Computed values

When rhombohedral SrLaNO [R3m] is calculated with PBEsol (remark: doubtful: it relaxed to a cell whose proportions differ from the given one's by over 8%), the mean atomic volume is 17.7 Å³/atom.
When rutile stannic oxide [P4_2/mnm] is calculated with PBEsol, the mean atomic volume is 12.2 Å³/atom. Measurements on SnO2 (P42/mnm) find a volume of 11.92 Å³/atom (diffraction).
We ran r2SCAN on CuAlTe2 [R3m] (+3% uniaxial strain along [1-100]) and found that its length of lattice vector a is 4.367 Å, its length of lattice vector c is 20.70 Å, its crystallographic density Dx is 5.150 g cm⁻³, its average distance from each atom to its closest neighbor is 2.577 Å, its minimum distance from Cu to its nearest neighbors is 2.554 Å and its distance from Cu to its farthest first-shell neighbor is 2.680 Å. Experiment gives unstrained CuAlTe2 (chalcopyrite, I-42d) a density of 5.5 g/cm³.
When orthorhombic In3BP4 [Pmm2] is calculated with PET-MAD-S 1.6 (machine-learned potential), the bulk modulus is 77 GPa.
We ran r2SCAN on Sc2In3YN6 [C2/m] (remark: doubtful) and found that its average electron effective mass is 0.69 mₑ.
When monoclinic Na2MgHfTe4 [P2/m] is calculated with LDA, the lowest zone-center optical phonon frequency (negative if imaginary) is -34.84 cm^-1.
When tetragonal Ag4SnIn [P4/mmm] is calculated with HSE06, the bulk modulus is 74 GPa.
When monoclinic SnHg2TeSSe [P2_1] is calculated with PET-MAD-S 1.6 (machine-learned potential), the lowest zone-center optical phonon frequency (negative if imaginary) is 25.51 cm^-1.